formula  symmetry  theory  remark  formation energy [eV per atom]  experiment
tetragonal Ga3 La1 Sc2  P4/mmm, no. 123  DFT-r2SCAN  -  -0.64  -
cubic C1 N1 Ti8  Fm-3m, no. 225  DFT-r2SCAN  -  -0.59  -
ZrAg5Sb  P4/mmm  PET-MAD-S 1.6 (machine-learned potential)  -  0.18  -
tetragonal Al3 Mo1 Ti4  P4/mmm, no. 123  SevenNet-l3i5 (machine-learned potential)  -  -0.36  -
trigonal Nb2 Re1 S2 Se4  P3m1, no. 156  r2SCAN+rVV10  -  -0.74  -
orthorhombic As2 B5 N3  Imm2, no. 44  PBEsol+SOC  -  -0.29  -
rhombohedral Ga2 In3 P3 Sb2  R3m, no. 160  DFT (LDA)  doubtful: it includes the strain energy of another functional's geometry  -0.12  -
tetragonal Al3 Ga2 In1 P6  P-4m2, no. 115  PET-OMAD-S (machine-learned potential)  -  -0.44  -
cubic Au1 K1 Te1  F-43m, no. 216  PET-MAD-S 1.6 (machine-learned potential)  -  -0.50  -
orthorhombic Li2 O3 Zr1  Cmmm, no. 65  DFT-HSE06  -  -2.89  Li2 O3 Zr1 (C2/c): formation enthalpy = -1760.2 kJ/mol (298.15 K)
LiSnAs  P3m1  DFT-HSE06  doubtful: it includes the strain energy of another functional's geometry  -0.35  -
trigonal Pb1 Si1 Sn1  P3m1, no. 156  optB88-vdW  -  0.28  -
MoRu2Ni2  I4mm  DFT-r2SCAN  -  0.17  -
orthorhombic Pb5 S2 Se3  Immm, no. 71  DFT-HSE06  -  -0.59  -
monoclinic H1 I1 O1 Pb1  C2/m, no. 12  rVV10  -  -1.14  -
hexagonal In1 Zr2  P63/mmc, no. 194  MACE-MPA-0 (machine-learned potential)  -  -0.27  -
orthorhombic Ca2 Hf1 Ir4 Zr3  C222, no. 21  AM05  doubtful: it includes the strain energy of another functional's geometry  -0.61  -
rhombohedral Al2 Ca1 P2  R-3m, no. 166  vdW-DF3-opt2  doubtful: it includes the strain energy of another functional's geometry  -0.82  -
orthorhombic Al4 Cu1 Ni1 Ta4  Amm2, no. 38  DFT-PBEsol  -  -0.25  -
orthorhombic Cu2 S4 Sn1 Zn1  Pmn21, no. 31  PET-MAD-S 1.6+D3(BJ) (machine-learned potential)  -  -0.63  Cu2 S4 Sn1 Zn1 (I-4): formation enthalpy = -0.6058 eV/atom
hexagonal N1 Sc1 Ti1  P-6m2, no. 187  DFT-PBEsol  -  -1.27  -
RuWCN  I41md  DFT-HSE06  -  0.42  -
trigonal In7 Sn2  P-31m, no. 162  r2SCAN+SOC  -  0.05  -
monoclinic Mg2 S1 Se1 Te2 Zn2  Pm, no. 6  DFT-PBEsol  -  -0.78  -